According to HSE, Co6Cu3Nb2Ta in Immm has an electronic DOS in a window of about ±0.4 eV centered on the Fermi energy of 0.225 states/eV per atom and a NbCo2Cu–TaCo2Cu mixing energy (Fm-3m endmembers as reference) of 0.399 meV atom⁻¹.
According to PET-OMAD-S (machine-learned potential), SiN2 in Pa-3 has an average volume per atom of 7.3 A^3/atom.
According to r2SCAN+D3(BJ), HfO3Sr in Cmcm ((010)-plane biaxial strain: +3%) has an average ε_∞ of 4.074 and a mean long-wavelength refractive index of 2.018.
At the LDA level, Al2Cu2Ru in P3m1 shows a formation energy per atom of -0.14 eV per atom.
At the PET-MAD-S 1.6 (machine-learned potential) level, Ir2LaTi2 in I4/mmm shows a lowest zone-centre optic mode frequency (negative when imaginary) of 72.99 1/cm.
At the PET-OMat-S (machine-learned potential) level, HfNiSi4 in R-3m shows a G_Hill of 64.39 GPa, a modulus of elasticity (Hill average) of 166.2 GPa, a second-order elastic constant C11 of 203.2 GPa, a second-order elastic constant C12 of 106.4 GPa, a second-order elastic constant C13 of 71.05 GPa and a second-order elastic constant C33 of 292.8 GPa.
According to HSE, Ba2CaS3 in Immm (at the lattice parameters of Ba2SrS3) has a calculated minimum vertical band gap of 3.298 eV.
According to HSE, ZrTiPd in P4/nmm has an average volume per atom of 17.9 A^3/atom.
At the r²SCAN level, LaNiTi2 in P4/mmm (at the lattice parameters of LaSc2Ni) shows an electronic DOS in a window of about ±0.2 eV centered on the Fermi energy of 1.902 states/eV per atom, a mean Fermi speed of 1.875 10⁵ m/s, an unscreened plasma energy averaged over polarisation directions of 3.440 eV, a bare in-plane plasma frequency ω_p,ab of 3.642 eV, a free-carrier plasma energy in the c direction of 2.997 eV and a mean ρ_0 × λ over crystal directions of 10.27 10⁻¹⁶ Ω m².
According to PET-MAD-S 1.6 (machine-learned potential), BaCu2Rh in R3m has a B_0 of 65 GPa.
According to SOGGA, Co2Ir2Sb4Se3Te in P1 has a m_e* of 0.41 mₑ.
According to GGA-PBEsol, AgNi2PdSn2 in Cmmm ((100)-plane biaxial strain: +2.4%) has an electronic DOS in a window of about ±0.2 eV centered on the Fermi energy of 0.506 states/eV per atom, an E(ε) − E(0) of 9.659 meV atom⁻¹ and an avg. in-plane stress (+ = tension) of 3.818 GPa.
At the r²SCAN level, CoNi3Si8 in Pm-3m shows a ρ(300 K) of 7.8 uOhm cm.
At the MACE-MPA-0 (machine-learned potential) level, As2Ga2In3P3 in R3m shows a second-order elastic constant C44 of 23.45 GPa, a Poisson's ratio (Voigt–Reuss–Hill average) of 0.311, an empirically predicted hardness H_V of 4.081 GPa, a polycrystalline longitudinal elastic wave velocity v_l of 4.562 km/s, an aggregate shear-wave velocity V_S of 2.390 km/s and a Debye temperature from elastic constants of 270.4 K.
According to r²SCAN, Ba2CdF2Se2 in P-4m2 has a lowest zone-centre optic mode frequency (negative when imaginary) of 60.75 1/cm, an average ε_∞ of 4.493, a mean long-wavelength refractive index of 2.120 and a linear birefringence (e-ray index minus o-ray index) of -0.185.
At the GW (G₀W₀@r2SCAN) level, Al5As2P3 in Imm2 (at a pressure of 4 GPa) shows a calculated band gap of 2.05 eV.
According to MACE-MPA-0 (machine-learned potential), Al3CoNiPt in P4mm has a B_0 of 188 GPa.
At the HSE level, chalcopyrite CdGeP2 in I-42d (-2% biaxial strain in the (110) plane) shows a lowest zone-centre optic mode frequency (negative when imaginary) of 64.09 1/cm.
According to PET-MAD-S 1.6 (machine-learned potential), AlBLi2Se4 in I-4 has a formation energy per atom of -0.95 eV per atom.
At the r²SCAN level, high-temperature tetragonal NbO5P ((100)-plane biaxial strain: +0.8%) shows an average volume per atom of 12.3 A^3/atom. Experiment gives unstrained NbO5P (P4/n) a volume of 11.97 Å³/atom (diffraction).
According to SevenNet-0 (machine-learned potential), Al3As6Ga4P in R3m (uniaxial strain ε = -3% along [0001]) (remark: without LO-TO splitting) has a highest Γ-point phonon frequency of 359 1/cm.
At the HISS level, LaSn2Y in P4/mmm (at the lattice parameters of LaYAl2) shows an electronic DOS in a window of about ±0.2 eV centered on the Fermi energy of 0.900 states/eV per atom and a mean Fermi speed of 3.820 10⁵ m/s.
At the r2SCAN-L level, LaNiO3 in Imma (shear strain of +0.75% between the [010] and [001] directions) shows an electronic DOS in a window of about ±0.2 eV centered on the Fermi energy of 0.307 states/eV per atom.
At the GGA-PBEsol level, K3InI4 in I4/mmm (+3% uniaxial strain along [100]) shows an E(ε) − E(0) of 3.356 meV atom⁻¹ and a uniaxial tensile stress (negative in compression) of 0.794 GPa.